First-principles data

| formula | space group | case | measured | theory | remark | maximum zone-center phonon frequency (no LO-TO splitting) [cm-1] |
|---|---|---|---|---|---|---|
| Ga2PC2 | I4/mmm, tetragonal | - | - | MACE-MPA-0 (machine-learned potential) | doubtful: it relaxed to a cell whose proportions differ from the given one's by over 8%; without LO-TO splitting | 773 |
| ScIn2BN4 | P3m1, trigonal | - | - | PBEsol | without LO-TO splitting | 1125 |
| Ba2ZrTiO6 | Fm-3m, cubic | - | - | PBEsol | without LO-TO splitting | 778 |
| NiAs-type niobium monosulfide | P63/mmc, hexagonal | +3% (0001) biaxial strain | - | r2SCAN | without LO-TO splitting | 363 |
| C15 YIr2 | Fd-3m, cubic | -1.5% (001) biaxial strain | - | MACE-MPA-0 (machine-learned potential) | without LO-TO splitting | 227 |
| CdPbSe2 | P-4m2, tetragonal | - | - | MACE-MPA-0 (machine-learned potential) | without LO-TO splitting | 142 |
| α-GeTe | R3m | - | highest zone-centre phonon = 122 cm⁻¹ (rhombohedral, A1 mode, Raman) | RPBE | without LO-TO splitting | 151 |
| Sr2AlNbO6 (strontium aluminum niobate) | P4/mmm, tetragonal | - | - | PBEsol | without LO-TO splitting | 757 |
| ordered W0.5Mo0.5N | Pmm2, orthorhombic | under uniaxial strain of +0.75% in the [010] direction | - | r2SCAN | without LO-TO splitting | 586 |
| Pt3NiGe2Si2 | Pm, monoclinic | - | - | SevenNet-0 (machine-learned potential) | without LO-TO splitting | 356 |
| Pt3PdSiGe3 | Pm, monoclinic | - | - | PET-OMat-S (machine-learned potential) | without LO-TO splitting | 351 |
| SnSiS4 | P2 | - | - | MACE-MPA-0 (machine-learned potential) | without LO-TO splitting | 453 |
| WTiO4 | I-4m2, tetragonal | +2% (001) biaxial strain | - | PET-MAD-S 1.6 (machine-learned potential) | without LO-TO splitting | 574 |
| TlBiS2 (thallium bismuth sulfide) | R-3m, rhombohedral | - | - | LDA | without LO-TO splitting | 242 |
| Cd2AsBr | P3m1, trigonal | +1% equibiaxial strain in (0001), other strain components zero | - | MACE-MPA-0+D3(BJ) (machine-learned potential) | without LO-TO splitting | 205 |
| TaWMoS6 | - | two-dimensional (2D) nanosheet, both in-plane lattice constants changed by -1.2% | - | PET-OMAD-S (machine-learned potential) | without LO-TO splitting | 440 |
| AlN (aluminum nitride) | - | two-dimensional (2D) nanosheet | - | PBE | without LO-TO splitting | 857 |
| HfWCTi | R3m, rhombohedral | - | - | MACE-MPA-0 (machine-learned potential) | without LO-TO splitting | 456 |
| Co2Ni2SiGe3 | Pm, monoclinic | - | - | PET-OMat-S (machine-learned potential) | without LO-TO splitting | 374 |
| ordered In0.8Ga0.2P | R3m, rhombohedral | - | - | MACE-MPA-0 (machine-learned potential) | without LO-TO splitting | 337 |
| CdHgSSe | P3m1, trigonal | under uniaxial strain of -1.6% in the [0001] direction | - | PBEsol | without LO-TO splitting | 261 |
| TiVO4 | I-4m2 | - | - | SevenNet-0 (machine-learned potential) | without LO-TO splitting | 482 |
| NbZr2O6 | P-3m1 | - | - | MACE-MPA-0 (machine-learned potential) | without LO-TO splitting | 549 |
| SnGeS2Se2 | Pm, monoclinic | under uniaxial strain of +0.8% in the [001] direction | - | PET-OMAD-S+D3(BJ) (machine-learned potential) | without LO-TO splitting | 324 |
| CuAu-ordered GaP0.5As0.5 | - | -2% (001) biaxial strain | - | GFN1-xTB (tight binding) | without LO-TO splitting | 305 |
| NbCoPb | F-43m | +3% biaxial strain in the (110) plane | - | PBEsol | without LO-TO splitting | 236 |
| LaAgOSe | I41md, tetragonal | - | - | SevenNet-0 (machine-learned potential) | without LO-TO splitting | 402 |
| cinnabar mercuric telluride | - | -1% (0001) biaxial strain | HgTe (zinc blende, F-43m): highest zone-centre phonon = 116 cm⁻¹ (film, 1.5 K, resonant Raman scattering) | PBE | without LO-TO splitting | 167 |
| ScGe (scandium monogermanide) | Fm-3m, cubic | - | - | PET-MAD-S 1.6 (machine-learned potential) | without LO-TO splitting | 259 |
| SiC (silicon carbide) | P-6m2, hexagonal | under uniaxial strain of +1% in the [1-100] direction | unstrained SiC (3C (zinc blende), F-43m): highest zone-centre phonon = 797.5 cm⁻¹ (292 K, FTIR reflectance) | r²SCAN+rVV10 | without LO-TO splitting | 1012 |
| FeAl (iron monoaluminide) | Pm-3m, cubic | under uniaxial strain of -1% in the [001] direction | - | MACE-MPA-0 (machine-learned potential) | without LO-TO splitting | 299 |
| SrSn2As2 | R-3m, rhombohedral | +0.8% (0001) biaxial strain | - | PBEsol | without LO-TO splitting | 185 |